Simulation summary

HgPSe₃ (space group C2/m), (001) in-plane biaxial strain of +1% by PBE+D3(BJ) → longest distance from Se to its first shell of neighbours 2.216 Å, strain normal to the (001) plane -0.645 %
InPN2 (space group P3m1) by PBEsol → density 5.022 g/cm³, mean distance to the nearest neighbour 1.803 Å, lattice constant a 2.979 Å, lattice constant c 7.478 Å, mean distance from the P site to its first shell of neighbours 1.547 Å
barium manganese arsenide BaMn₂As₂ (space group I4/mmm), (001) in-plane biaxial strain of +0.5% by PBEsol → lattice constant a 4.030 Å, lattice constant c 12.96 Å, density 6.265 g/cm³, mean distance to the nearest neighbour 2.641 Å, shortest distance from Mn to its first shell of neighbours 2.453 Å, longest distance from Mn to its first shell of neighbours 2.453 Å [measured: unstrained BaMn2As2 (tetragonal ThCr2Si2-type, I4/mmm): a = 4.168, c = 13.468 Å (300 K, neutron powder diffraction)]
matlockite-type SrFCl (space group P4/nmm), +2.4% biaxial strain in the (001) plane, other dimensions held by PBE → energy relative to the unstrained cell 7.276 meV/atom, mean in-plane stress, positive in tension 2.223 GPa
Nb₂S₃Se, two-dimensional crystal by r2SCAN+rVV10 (remark: doubtful: it includes the strain energy of another functional's geometry) → formation energy -1.10 eV/atom
Li₂AlBZrO₆ (space group R3m) by PBE0@PBE → calculated smallest direct gap 5.456 eV
PbSi2N4 (space group I-42d) by PBE (remark: doubtful) → hole mass (harmonic mean over directions) 2.377 m_e
InGaS2 (space group I222) by PBEsol → lowest optical phonon at the zone centre (negative if imaginary) -63.83 cm⁻¹
vanadium molybdenum nitride VMoN₂ (space group P3̄m1), (0001) in-plane biaxial strain of +3% by CHGNet 0.3.0 (machine-learned potential) → energy relative to the unstrained cell 13.64 meV/atom, mean in-plane stress, positive in tension 8.158 GPa
Mg₂SnSiO₆ (space group R3) by PBE (remark: doubtful) → hole mass (harmonic mean over directions) 2.101 m_e
Al4Se3Te3 (space group P2/m), -0.75% biaxial strain in the (001) plane by PBE+D3(BJ) → longest distance from Te to its first shell of neighbours 2.862 Å, strain normal to the (001) plane 1.044 %
magnesium iron tin hydride MgFeSn₂H₆ (space group Amm2) by MACE-MPA-0 (machine-learned potential) (remark: without LO-TO splitting) → highest zone-center phonon 2698 cm-1
HfGeO₄ (space group I4₁/a), 5 GPa by PBEsol (remark: doubtful) → hole mass (harmonic mean over directions) 3.852 m_e
ruthenium silicide RuSi (space group P6₃/mmc), initial structure: wurtzite by PBEsol → formation energy 0.02 eV/atom [measured: RuSi (phase not stated): formation enthalpy = -84.5 kJ/mol (298 K)]
NaCl-type SnSe, (001) in-plane biaxial strain of +1.6% by LDA → volume 26.2 Å³/atom [measured: unstrained SnSe (Fm-3m): volume = 27.27 Å³/atom (diffraction)]
TaAlF5 (space group Immm), +3% biaxial strain in the (001) plane by PBE+D3(BJ) → volume 14.3 Å³/atom
lead tin selenide PbSn₄Se₅ (space group I4/mmm), (001) in-plane biaxial strain of +0.8% by LAK → energy relative to the unstrained cell 1.291 meV/atom, mean in-plane stress, positive in tension 0.851 GPa
hafnium titanium vanadium oxide HfTi₂VO₈ (space group Pm), uniaxial [100] strain of +2.4%, laterally clamped by BLYP → largest spin moment on one atom 0.988 μB
lead cadmium selenide PbCdSe₂ (space group R3m) by rev-vdW-DF2 → hole mass (harmonic mean over directions) 0.808 m_e
B-phase VO₂ by PBE → lattice constant a 12.02 Å, lattice constant b 3.724 Å, lattice constant c 6.425 Å, density 4.004 g/cm³, mean distance to the nearest neighbour 1.815 Å, β of the conventional cell 106.9 ° [measured: a = 12.03, b = 3.69, c = 6.42 Å (powder, on the paper's own axes), density = 4.05 g/cm³ (VO2(B))]
SnGe2O6 (space group C222), at 5 GPa by PBE → longest distance from Sn to its first shell of neighbours 1.934 Å, change in volume -7.245 %
gallium aluminum nitride GaAl₃N₄ (space group Pm), under uniaxial strain of +3.6% in the [100] direction by HSE06@PBE → calculated band gap 4.59 eV [measured: GaAl3N4 (alloy, P63mc): band gap = 5.2 eV (film, doped, 295 K, photoluminescence)]
delafossite CuRhO₂, under uniaxial strain of -0.8% in the [11̄00] direction by optB88-vdW (remark: doubtful) → hole mass (harmonic mean over directions) 2.025 m_e
lead zirconium titanium oxide Pb₃ZrTi₂O₉ (space group Cmmm) by r2SCAN+rVV10 → volume 12.9 Å³/atom